Calculated properties

r²SCAN predicts that Co2Ca2Cl in P63/mmc, hexagonal (remark: the magnetic order is undecided) has a magnetic moment per atom of 0.00 μB/atom.

LDA gives LaCuSn in P63/mmc a bulk modulus B of 80 GPa.

r²SCAN+rVV10 gives YbLaSe3 in Cmcm, orthorhombic a maximum on-site magnetic moment of 0.65 μB, a magnetization of 0.00 T, a Fermi-level spin polarization magnitude of 0.00 % and an E(lowest non-FM order) − E(FM) of -18 meV per magnetic atom.

r²SCAN gives the (101) surface of η-Ta2N3 in Pnma a non-dissociative H2 adsorption energy with the r2SCAN functional of -0.15 eV.

r²SCAN+rVV10 predicts that WNb3Se8 in Cm, monoclinic has a non-dispersion part of the exfoliation energy of 5.2 meV Å⁻².

r²SCAN+rVV10 gives VPa2S6 in P21/c, monoclinic a D_calc of 6.49 g/cm³, an energy relative to the most stable decomposition products of -29 meV/atom and a cohesive energy of the solid of 5.85 eV/atom.

r²SCAN+rVV10 predicts that orthorhombic Cu3AsS4 has a calculated minimum direct band gap of 0.18 eV. As measured, it has a smallest direct gap of 1.44 eV (optical and photocurrent spectra).

r²SCAN gives L12 Rh3V a magnetic moment per atom of 0.00 μB/atom.

r²SCAN predicts that ZnMgS2 in P-4m2, tetragonal has a conduction-band density of states effective mass of 0.24 m₀, a DOS effective mass md* for holes of 3.32 m₀, a minimum energy separation to the next conduction band for states near the CBM of 0.66 eV, a minimum directional electron effective mass of 0.24 m₀, a maximum directional electron effective mass of 0.26 m₀ and a splitting between the spin-up and spin-down conduction band minima of 0.00 eV.

r²SCAN gives Ni4Ta3 in I4/mmm, tetragonal a shear modulus of 90 GPa and a tensile modulus of 239 GPa.

r²SCAN+rVV10 predicts that K3Ta(O2)4 (potassium tetraperoxotantalate(V)) in I-42m, tetragonal has a shear modulus of 21 GPa and a tensile modulus of 54 GPa.

HSE gives glaserite-type tripotassium sodium diselenate in P-3m1, trigonal a calculated minimum direct band gap of 6.02 eV and a calculated energy gap including spin-orbit interaction of 6.02 eV.